How well do first-principles methods describe B20 RuGe (P213)?

Band gap. Calculations give 0.14 eV with DFT-PBE, 1.25 eV with PBE0, 0.62 eV with DFT-HSE06, 0.18 eV with DFT-r2SCAN, 0.25 eV with MS1, 0.13 eV with rev-vdW-DF2, 0.13 eV with revPBE, 0.84 eV with HISS, 0.22 eV with SCAN+rVV10, 0.45 eV with GW (G0W0@HSE06), 0.32 eV with evGW0, 0.15 eV with MVS, 0.17 eV with revTPSS and 0.19 eV with r2SCAN+D3. In the lab it is 0.15 eV (B20 cubic, ceramic, electrical resistivity).

Melting point. Calculations give 1642 K with DFT-PBEsol and 1506 K with DFT-r2SCAN. In the lab it is 1783 K (differential thermal analysis) and 1778 K (differential thermal analysis).

Lattice constant a. Calculations give 4.82 Å with MS2, 4.83 Å with DFT-PBEsol, 4.857 Å with DFT-r2SCAN, 4.805 Å with r2SCAN0, 4.892 Å with DFT-PBE, 4.792 Å with HSEsol, 4.827 Å with DFT-HSE06, 4.862 Å with optB86b-vdW, 4.838 Å with r2SCAN+rVV10, 4.838 Å with PBE+D3, 4.885 Å with r2SCAN-L, 4.797 Å with DFT (LDA), 4.864 Å with vdW-DF3-opt2 and 4.826 Å with PBE0. In the lab it is 4.85 Å (cubic) and 4.846 Å (FeSi type, x-ray diffraction).